{"compound": "alpha-MoSi₂", "method": "DFT (LDA)", "average volume per atom [Å³/atom]": 13.1, "measured": "volume 13.42 Å³/atom (diffraction)"}